DFT results

In (I4/mmm) | PET-OMat-S (machine-learned potential) | cell volume per atom: 27.5 Å³ per atom [expt.: volume 25.49 Å³/atom (diffraction)]